Simulation summary

Compound & Symmetry & Case & measured & Method & Remark & Calculated energy gap [eV] \\
\hline
monoclinic Bi$_{2}$SbGaTe$_{6}$ & Pm, monoclinic & two-dimensional crystal, 2 layers & - & HSE06 & - & 0.43 \\
tetragonal Mg$_{2}$CuInS$_{4}$ & I$\bar{4}$2m, tetragonal & (100)-oriented surface, 8.4 Å film & - & r²SCAN & - & 1.42 \\
tetragonal TiRh$_{2}$Al & I4/mmm, tetragonal & (100)-oriented surface, 6.2 Å film & - & LDA & - & 0.00 \\
monoclinic Pd$_{2}$In & C2/m, monoclinic & (110)-oriented surface, 11.1 Å film & - & r²SCAN & - & 0.00 \\
cubic IrPtSi & F$\bar{4}$3m, cubic & (110)-oriented surface, 8.0 Å film & - & HSE06 & - & 0.00 \\
tetragonal Nb$_{8}$Ni & I4/mmm, tetragonal & - & - & HISS & - & 0.00 \\
hexagonal TaNbN$_{2}$ & P$\bar{6}$2m, hexagonal & (10$\bar{1}$0)-oriented surface, 10.3 Å film & - & HSE12 & - & 0.00 \\
tetragonal VMoN & P4/nmm, tetragonal & - & - & HSE06 & - & 0.00 \\
cubic LiVOsPb & F$\bar{4}$3m, cubic & - & - & M08-SO & - & 2.81 \\
orthorhombic NbNi$_{4}$ & Imma, orthorhombic & (001)-oriented surface, 6.1 Å film & - & HSE06 & - & 0.00 \\
tetragonal AuAsO$_{4}$ & I$\bar{4}$, tetragonal & - & - & TASK & - & 2.65 \\
rock-salt silver monobromide & Fm$\bar{3}$m, cubic & (001)-oriented surface, 14.2 Å film & bulk AgBr (Fm-3m): band gap = 2.5 eV (powder, UV-vis diffuse reflectance) & HSE06@PBE & - & 2.07 \\
hexagonal Hf$_{6}$PtSe$_{2}$ & P$\bar{6}$2m, hexagonal & - & - & r2SCAN+SOC & - & 0.00 \\
orthorhombic SrAu$_{2}$SnSe$_{4}$ & I222, orthorhombic & (010)-oriented surface, 11.8 Å film & - & HSE12s & - & 1.46 \\
tetragonal Ag$_{9}$Cu & P4/m, tetragonal & (110)-oriented surface, 13.5 Å film & - & HSE06 & - & 0.00 \\
Ru$_{4}$Ni$_{3}$ & - & (100) slab, about 8 Å thick ({221} on the underlying cubic axes), with Rh for the outermost Ru & - & HSE06 & - & 0.00 \\
tetragonal GdCuOSe & P4/nmm, tetragonal & (100)-oriented surface, 7.8 Å film & - & HSE06 & - & 1.94 \\
Cs2SnBr2Cl2I2 & Fmmm & - & - & PBEsol & - & 0.79 \\
cubic FrRbMnF$_{6}$ & F$\bar{4}$3m, cubic & (110)-oriented surface, 12.5 Å film & - & HSE06 & - & 5.48 \\
rhombohedral Au$_{2}$InSn & R3m, rhombohedral & (11$\bar{2}$0)-oriented surface, 7.9 Å film & - & HSE06 & - & 0.00 \\
tetragonal MgHgZn$_{2}$Se$_{4}$ & I$\bar{4}$2m, tetragonal & - & - & PBE0 & - & 2.52 \\
rhombohedral gallium(III) antimonide & R$\bar{3}$m, rhombohedral & (11$\bar{2}$0)-oriented surface, 8.7 Å film & bulk GaSb (F-43m): band gap = 0.68 eV (300 K) & HSE12s & - & 0.79 \\
FeCoSb4 & P2/m & (110) surface, 8.4 Å film & - & LDA & doubtful & 0.00 \\
RuRh3 & Pm-3m & (311) surface, 9.1 Å film & - & HSE06 & - & 0.00 \\